Calculated properties

Task: estimate the DFT-HSE06 result for CsAg2In2As3 [P-4m2] ((001) in-plane biaxial strain of -0.75%).
Answer: calculated band gap 0.00 eV

Q: What does B3LYP give for TiSiC2 [P63mc]?
A: The calculated band gap is 2.17 eV.

Q: What does HSE06@PBE give for ordered Sn0.2Si0.8C [P3m1]?
A: The calculated band gap is 1.81 eV.

Q: What does GLLB-SC give for SiGe2N4 [P21/m]?
A: The calculated band gap is 4.68 eV.

Task: estimate the HSE06@PBE result for NaAgClBr [R3m].
Answer: calculated band gap 3.55 eV

Task: estimate the DFT-PBE result for rhombohedral BaTiO3 [R3m] ([0001] axis strained uniaxially by -1.5%).
Answer: calculated band gap 2.46 eV
In the lab, unstrained BaTiO3 (perovskite, P4mm) shows a band gap of 3.3 eV (approximate).

Q: What does GW (G0W0@PBE) give for wurtzite BAs [P63mc] (+2% (0001) biaxial strain, out-of-plane dimension fixed)?
A: The calculated band gap is 1.66 eV.
Experiment gives unstrained BAs (zincblende, F-43m) a band gap of 1.82 eV.

Task: estimate the HSE06@PBE result for ordered Mg0.5Zn0.5O [R3m] (+1.6% (0001) biaxial strain, out-of-plane dimension fixed).
Answer: calculated band gap 3.36 eV
Experimentally, Mg0.5Zn0.5O (alloy) has a band gap of 4.5 eV (film).

Q: What does HSE06@PBE give for Sb2Se2Te [R-3m]?
A: The calculated band gap is 0.44 eV.

Q: What does PBE0@PBE give for a sheet of CdS?
A: The calculated band gap is 2.33 eV.

Task: estimate the BLYP+D3 result for cubic ZnTe (+2.4% (001) biaxial strain, out-of-plane dimension fixed).
Answer: calculated band gap 0.78 eV
Experiment gives unstrained ZnTe (F-43m) a band gap of 2.28 eV (298 K).

Task: estimate the DFT-r2SCAN result for Ba2OBr2 [Ibam].
Answer: calculated band gap 3.64 eV

Q: What does DFT-r2SCAN give for ScAlO3 [C2/m]?
A: The calculated band gap is 4.59 eV.

Q: What does HSE06@PBE give for GeSiC2 [P3m1] (on the lattice of SnSiC2)?
A: The calculated band gap is 2.49 eV.

Q: What does DFT-PBEsol give for KYO2 [R-3m] (constrained to the KBiO2 lattice)?
A: The calculated band gap is 3.38 eV.

Task: estimate the DFT-PBE result for cubic SrF2 [Fm-3m] (+0.8% biaxial strain in the (110) plane).
Answer: calculated band gap 6.97 eV

Task: estimate the DFT-HSE06 result for CdMnSeTe [Cm] ([100] axis strained uniaxially by -1.5%).
Answer: calculated band gap 1.64 eV

Q: What does WC give for LiNbO3 [C2/m] ((001) in-plane biaxial strain of +2%)?
A: The calculated band gap is 3.45 eV.
When unstrained LiNbO3 (R3c) is measured, the optical gap is 3.83 eV (optical absorption).

Task: estimate the DFT-PBE result for Au3CdNiSe4 [P-43m].
Answer: calculated band gap 0.00 eV

Q: What does HSE06@PBE give for Na2TaNbO6 [Fm-3m] ([110] axis strained uniaxially by -1%)?
A: The calculated band gap is 3.78 eV.

Q: What does r2SCAN+rVV10 give for Sn4SSeTe2 [Pm] (constrained to the Pb4SSeTe2 lattice)?
A: The calculated band gap is 0.59 eV.

Task: estimate the GW (G0W0@PBE) result for GaAl2P3 [P3m1] (constrained to the GaAl2As3 lattice).
Answer: calculated band gap 2.23 eV

Q: What does r2SCAN+rVV10 give for K2TaNbSe6 [Fm-3m] (at 4 GPa)?
A: The calculated band gap is 0.00 eV.

Task: estimate the PBE+D3 result for Mg4CBr4 [I4/mmm] (at 3 GPa).
Answer: calculated band gap 1.22 eV